DFT results

crystal; symmetry; case; functional; remark; result; measured
Be1 Mg1 Te2(102) surface; I-42d, #122; slab: large; the study of adsorption in HSE06 (starting from r²SCAN+rVV10's structures); -; H2O adsorption energy (HSE06) -1.06 eV; -
monoclinic Cu2GeS3(010) surface; -; -; the study of adsorption in HSE06+D4 (starting from r²SCAN's structures); at this coverage; energy of adsorption of hydrogen from D4-corrected HSE06 0.27 eV; -
Sn15 Ta1 Te16; R3m, #160; -; r²SCAN+rVV10; -; ΔHf -0.2 eV atom⁻¹; -
Nb14 S5; Pnma, #62; Cl_i; r2SCAN; -; "Cl binding energy (one added atom) -2.04 eV; effective volume of one added chlorine atom 17.5 Å³; Cl-induced change in net cell magnetic moment (one atom added) 0.00 μ_B"; -
B3 V2; Cmcm, #63; dilute solid solution of niobium; r2SCAN; -; "dissolution energy of niobium -1.12 eV; enthalpy of solution of Nb at saturation 0.37 eV; ΔV_rel(Nb) 4.9 Å³"; -
Zn2InBi5; Cm; -; r2SCAN; on (010); "potential of zero charge (r2SCAN) -0.51 V; r²SCAN electrical double-layer capacitance 15.9 μF/cm²"; -
Al3 Pd1 Sr2; Cm, #8; -; r2SCAN; -; B0 47 GPa; -
Ag1 Pd14 Sb1; I4/mmm, #139; -; r²SCAN, harmonic; -; "r2SCAN-calculated lowest optical vibrational frequency at Γ (minus sign for imaginary modes) 79 1/cm; largest vibrational wavenumber at the Brillouin-zone centre (r2SCAN, LO shift omitted) 211 1/cm; lowest r2SCAN vibrational frequency among modes that double the unit cell (negative for an imaginary mode) 33 1/cm; wavenumber of the largest imaginary mode at the r²SCAN level (written as negative, 0 if absent) 0 1/cm; maximum phonon energy ħω_max (r²SCAN) 218 1/cm; average phonon frequency (r2SCAN) 137 1/cm"; -
PbInO2; R-3m; (01-12) surface; LDA; -; workfunction 4.5 eV; -
PdSe2; C2/c; compare: elements; RPBE; -; "RPBE equilibrium volume 22.60 Å³ per atom; RPBE formation energy -0.203 eV atom⁻¹"; PdSe2 (Pbca): volume 21.20 Å³/atom (diffraction)
Ag3 B1 O3; R-3c, #167; -; r2SCAN; -; "modulus of rigidity 11 GPa; Young's modulus 33 GPa"; -
Hf3 O1 Si1; Cmcm, #63; -; r²SCAN+rVV10; -; mean atomic volume 16 Å³ per atom; -